formula & space group & system & theory & remark & result & experiment \\
\hline
ZrCo2 & Fd-3m & +1% biaxial strain in the (001) plane & PBEsol & - & mean atomic volume 13.3 Å³ per atom & unstrained ZrCo2 (Fd-3m): volume 13.89 Å³/atom (diffraction) \\
rock salt PbS & - & - & vdW-DF2 & - & formation enthalpy -0.91 eV per atom & formation enthalpy -100 kJ/mol, or -0.518 eV/atom (298 K) \\
A15 V3Pb & Pm-3n & - & PBE & - & mean atomic volume 15.8 Å³ per atom & volume 15.04 Å³/atom (diffraction) \\
W$_2$TaSiGe$_5$ & Cm & - & PBEsol & - & mean distance d$_{avg}$ of the 10 nearest atoms from the Ta site 2.711 angstrom & - \\
ordered Ge$_{0.8}$Si$_{0.2}$ & C2/m & - & SCAN & - & computed E$_g$ (direct) 0.457 eV & Ge0.8Si0.2 (hexagonal (lonsdaleite, 2H) random alloy, P63/mmc): band gap 0.57 eV (nanostructure, 4 K, photoluminescence) \\
Ga$_2$WB$_2$ & Imm2 & -1.6% biaxial strain in the (100) plane & PBE & - & a-axis length 3.274 angstrom; unit-cell edge length b 6.997 angstrom; cell parameter along the c axis 5.493 angstrom; mass density 9.103 g/cc; mean nearest-neighbour distance 2.042 angstrom; d$_{min}$(B–first shell) 1.703 angstrom & - \\
CoNiCu2 & P3m1 & -3% biaxial strain in the (0001) plane & PBE & - & a-axis length 2.439 angstrom; cell parameter along the c axis 8.504 angstrom; mass density 9.271 g/cc; mean nearest-neighbour distance 2.439 angstrom; d$_{min}$(Ni–first shell) 2.439 angstrom; longest Ni bond length in the first coordination shell 2.565 angstrom & - \\
HfSTe & P6$_3$mc & - & LDA & doubtful & density of states within about 0.2 eV of the Fermi energy 0.313 states/eV per atom & - \\
WMoS4 & P-6m2 & -3% biaxial strain in the (0001) plane & PBE+D3(BJ) & - & mean atomic volume 16.5 Å³ per atom & - \\
PtCo$_3$Si$_8$ & Cmmm & - & PBEsol & - & density of states within about 0.4 eV of the Fermi energy 0.280 states/eV per atom & - \\
Ni$_2$PbO$_3$ & Cmmm & at 2 GPa & r2SCAN & - & net spin moment 0.21 μ_B/atom & - \\
SrSi$_2$Ge & P4/mmm & at 0.5 GPa & MS2 & doubtful & density of states within about 0.2 eV of the Fermi energy 0.260 states/eV per atom; average electron speed at the Fermi level 6.410 10⁵ m/s & - \\